Simulation summary

YNbO₄ in P-4m2, No. 115
functional: PET-MAD-S 1.6 (machine-learned potential)
volume: 11.4 Å^3/atom
observed: YNbO4 (C2/c): volume 12.36 Å³/atom (diffraction)

MoReS2Se2 in P-6m2, +0.5% biaxial strain in the (0001) plane
functional: PBE+D3(BJ)
volume: 18.1 Å^3/atom

ordered Sc₀.₅In₀.₅N in P-3m1, No. 164
functional: DFT (r2SCAN)
volume: 12.1 Å^3/atom

B2NP in R3m, +1% biaxial strain in the (0001) plane
functional: GFN1-xTB (tight binding)
volume: 9.1 Å^3/atom

Pt₂Bi₃ in P6₃/mmc, No. 194
functional: DFT (r2SCAN)
volume: 25.0 Å^3/atom

Hg₃Sb₂ in Pn-3m, No. 224
functional: DFT-PBEsol
volume: 30.8 Å^3/atom

Ti₃CN₂ in P2₁/m, No. 11, -1% biaxial strain in the (001) plane
functional: PET-OMat-S (machine-learned potential)
volume: 9.7 Å^3/atom

AuCoAs₂ in P-3m1, No. 164, +3% biaxial strain in the (10-10) plane
functional: LAK
volume: 18.0 Å^3/atom

NaCl-type HfC
functional: DFT (LDA)
volume: 12.0 Å^3/atom

orthorhombic SiSe₂ in Ibam, No. 72, +1% biaxial strain in the (100) plane
functional: rev-vdW-DF2
volume: 28.0 Å^3/atom
observed: unstrained SiSe2 (Ibam): volume 28.28 Å³/atom (diffraction)

ordered In₀.₅Ga₀.₅As₀.₅Sb₀.₅ in Pmm2, No. 25
functional: PET-MAD-S 1.6 (machine-learned potential)
volume: 28.6 Å^3/atom

Ti₂Sn in P6₃/mmc, No. 194
functional: DFT-PBEsol
volume: 17.7 Å^3/atom
observed: volume 17.81 Å³/atom (diffraction)

IrTe2 in Pa-3, -1.5% uniaxial strain along [111]
functional: DFT-PBE
volume: 23.2 Å^3/atom
observed: unstrained IrTe2 (C2): volume 23.77 Å³/atom (100 K, diffraction)

TlSe-type TlS, at 2 GPa
functional: DFT-PBEsol
volume: 23.7 Å^3/atom
observed: TlS (I4/mcm) at ambient pressure: volume 25.76 Å³/atom (diffraction)

Mn₃Ni₂Si in Fd-3m, No. 227, +0.5% biaxial strain in the (001) plane
functional: DFT-PBEsol
volume: 12.2 Å^3/atom

ordered Sn₀.₅Ge₀.₂₅Si₀.₂₅ in C2/m, No. 12
functional: GFN1-xTB (tight binding)
volume: 27.2 Å^3/atom

InB₂N₃ in Cmc2₁, No. 36, -1.5% biaxial strain in the (100) plane
functional: DFT-PBEsol
volume: 8.1 Å^3/atom

Hg5S3Se2 in R3m
functional: DFT-PBEsol
volume: 26.7 Å^3/atom

cubic LuH₂
functional: r²SCAN+D3(BJ)
volume: 10.3 Å^3/atom
observed: volume 10.62 Å³/atom (diffraction)

In₃ScO₆ in R3, No. 146
functional: MACE-MPA-0+D3(BJ) (machine-learned potential)
volume: 12.7 Å^3/atom

ordered In₀.₅Ga₀.₅S₀.₁₂₅Se₀.₈₇₅ in P3m1, No. 156
functional: r²SCAN+D3(BJ)
volume: 26.6 Å^3/atom

ordered AlP₀.₅As₀.₅ in P3m1, No. 156, +1% uniaxial strain along [11-20]
functional: PET-OMat-S (machine-learned potential)
volume: 22.3 Å^3/atom

CdAlS₂Cl in P2/m, No. 10
functional: DFT (r2SCAN)
volume: 22.9 Å^3/atom

B₄N₃As in Pmm2, No. 25, +1% biaxial strain in the (100) plane
functional: GFN1-xTB (tight binding)
volume: 7.8 Å^3/atom